First-principles data

r²SCAN-L gives tetragonal ordered Hf$_{0.5}$Zr$_{0.5}$TiNiRu (space group P$\bar{4}$m2) a theoretical E$_{g}$ of 0.0 eV.
GW (G₀W₀@r²SCAN) gives monoclinic BiAlPAs (space group Cm) a theoretical direct band gap of 1.152 eV.
GFN1-xTB (tight binding) gives tetragonal ordered Ga$_{0.2}$Al$_{0.8}$As (space group I$\bar{4}$m2) a polycrystalline shear modulus in the Voigt-Reuss-Hill approximation of 28.19 GPa, a VRH-averaged elastic modulus E of 73.83 GPa, a Poisson's ratio (Voigt–Reuss–Hill average) of 0.309, a Vickers hardness H$_{V}$ from an empirical formula of 4.257 GPa, a polycrystalline P-wave velocity of 4.964 km/s and a v$_{t}$ (polycrystal) of 2.609 km/s.
MS-B86bl predicts that tetragonal TaRu (space group P4/mmm) has a mean atomic volume of 16 Å³ per atom. As measured, it has a volume of 15.79 Å³/atom (diffraction).
evGW0@PBEsol gives orthorhombic Li$_{2}$CdSiSe$_{4}$ (space group Pmn2$_{1}$) an energy at which optical absorption first reaches 10 per micrometre of 4.256 eV, an optical reflectance for 589 nm light of 15.44 %, a RI at 589 nm of 2.294, a k at 589 nm of 0.000, a RI at 193 nm of 2.517 and a k at 193 nm of 1.345.
GFN1-xTB (tight binding) gives monoclinic Ga$_{2}$Al$_{4}$P$_{3}$As$_{3}$ (space group Pm) ((001) plane strained biaxially by -0.5%) an energy difference ΔE with respect to the unstrained lattice of 0.484 meV per atom and a mean in-plane stress σ$_{∥}$ (positive = tensile) of -0.715 GPa.
GGA-PBEsol predicts that tetragonal W$_{2}$IrPtNi$_{2}$ (space group P4mm) (in the W$_{2}$CoPtNi$_{2}$ lattice) has a C$_{44}$ of 197.2 GPa, a Poisson's ratio (Voigt–Reuss–Hill average) of 0.327, a polycrystalline P-wave velocity of 5.465 km/s, a v$_{t}$ (polycrystal) of 2.769 km/s and a Debye temperature from elastic constants of 394.3 K.
HSE gives tetragonal NpMn$_{2}$Si$_{2}$ (space group I4/mmm) a magnetic moment of 2.4 μB/atom.